We ran DFT-HSE06 on Gd3MnAlS7 (P63) and found that its theoretical direct gap E$_g$^dir is 2.89 eV. When Cu$_3$Mn(SeO$_3$)$_4$ (P$\bar{1}$) is calculated with DFT-HSE06, the theoretical direct gap E$_g$^dir is 2.07 eV. When CdIrF6 (R-3) is calculated with DFT-HSE06, the theoretical direct gap E$_g$^dir is 2.08 eV. We ran DFT-HSE06 on Rb$_2$Ca(SeO$_3$)$_2$ (R$\bar{3}$m) and found that its theoretical direct gap E$_g$^dir is 5.95 eV and its theoretical energy gap including spin-orbit interaction is 5.88 eV. In experiments on Sr2WO5 (Pna21), the band gap is 4.0 eV (powder, UV-vis diffuse reflectance). When Sr$_2$WO$_5$ (Pnma) is calculated with GW (G0W0 from r²SCAN), the theoretical direct gap E$_g$^dir is 4.90 eV, the QP weight at the VBM is 0.76, the Z$_{CBM}$ is 0.80, the theoretical energy gap including spin-orbit interaction is 4.86 eV and the theoretical minimum direct band gap with spin-orbit coupling is 4.87 eV. When Na3Np2TiS6 (C2/m) is calculated with DFT-r2SCAN, the theoretical direct gap E$_g$^dir is 0.24 eV and the theoretical energy gap including spin-orbit interaction is 0.00 eV. When SnP4O11 (Cmce) is calculated with DFT-HSE06, the theoretical direct gap E$_g$^dir is 5.83 eV, the theoretical energy gap including spin-orbit interaction is 5.80 eV and the theoretical minimum direct band gap with spin-orbit coupling is 5.80 eV. When Pa2OF8 (C2/m) is calculated with DFT-HSE06, the theoretical direct gap E$_g$^dir is 5.58 eV, the theoretical energy gap including spin-orbit interaction is 5.30 eV and the theoretical minimum direct band gap with spin-orbit coupling is 5.36 eV. When Sr$_2$RuTaO$_6$ (C2/m) is calculated with DFT-HSE06, the theoretical direct gap E$_g$^dir is 1.80 eV. When CaLaAgTe$_3$ (P2$_1$/m) is calculated with r²SCAN+rVV10, the theoretical direct gap E$_g$^dir is 1.10 eV and the theoretical energy gap including spin-orbit interaction is 0.76 eV. We ran DFT-HSE06 on Tb7PtI12 (R-3) (remark: 4f levels left out) and found that its theoretical direct gap E$_g$^dir is 0.57 eV and its theoretical energy gap including spin-orbit interaction is 0.44 eV. We ran DFT-HSE06 on Zr$_2$Rh$_2$BiSb (Pm) and found that its theoretical direct gap E$_g$^dir is 1.42 eV, its theoretical energy gap including spin-orbit interaction is 1.34 eV and its theoretical minimum direct band gap with spin-orbit coupling is 1.34 eV. When Cs3KCr2Br9 (P-3m1) is calculated with DFT-HSE06, the theoretical direct gap E$_g$^dir is 0.45 eV. We ran DFT-HSE06 on Ca$_2$TiO$_4$ (Pnma) and found that its theoretical direct gap E$_g$^dir is 6.00 eV and its theoretical energy gap including spin-orbit interaction is 5.83 eV. Experiment gives TiS2 (P-3m1) a band gap of 0.3 eV (give or take 0.1, an indirect gap, at an unstated temperature, by angle-resolved photoemission, on a nearly stoichiometric sample). We ran DFT-HSE06 on TiS2 (R-3m) and found that its theoretical direct gap E$_g$^dir is 1.14 eV and its theoretical energy gap including spin-orbit interaction is 0.51 eV. When Tl$_2$Mg(CO$_3$)$_2$ (R$\bar{3}$) is calculated with r²SCAN+rVV10, the theoretical direct gap E$_g$^dir is 3.68 eV and the theoretical energy gap including spin-orbit interaction is 2.75 eV. When CaPbCoF$_6$ (P$\bar{3}$1c) is calculated with DFT-HSE06, the theoretical direct gap E$_g$^dir is 5.19 eV and the theoretical energy gap including spin-orbit interaction is 5.02 eV. We ran DFT-HSE06 on ordered Rb$_{0.4}$K$_{0.6}$F (C2/m) and found that its theoretical direct gap E$_g$^dir is 7.56 eV and its theoretical energy gap including spin-orbit interaction is 7.56 eV. We ran DFT-HSE06 on GdNpPO (Pmc21) and found that its theoretical direct gap E$_g$^dir is 0.42 eV. We ran DFT-HSE06 on Fr2AgAmBr6 (Fm-3m) and found that its theoretical direct gap E$_g$^dir is 2.04 eV. We ran DFT-r2SCAN on RbK2TcO4 (I-42m) and found that its theoretical direct gap E$_g$^dir is 1.23 eV. When NaGa(CO$_3$)$_2$ (R$\bar{3}$) is calculated with DFT-HSE06, the theoretical direct gap E$_g$^dir is 6.77 eV and the theoretical energy gap including spin-orbit interaction is 5.93 eV. We ran DFT-r2SCAN on calcium pyroniobate (Ca$_2$Nb$_2$O$_7$) (P$\bar{1}$) and found that its theoretical direct gap E$_g$^dir is 4.63 eV. We ran DFT-HSE06 on ZnSn$_2$O$_5$ (Cmcm) and found that its theoretical direct gap E$_g$^dir is 2.97 eV, its theoretical energy gap including spin-orbit interaction is 2.75 eV and its theoretical minimum direct band gap with spin-orbit coupling is 2.98 eV.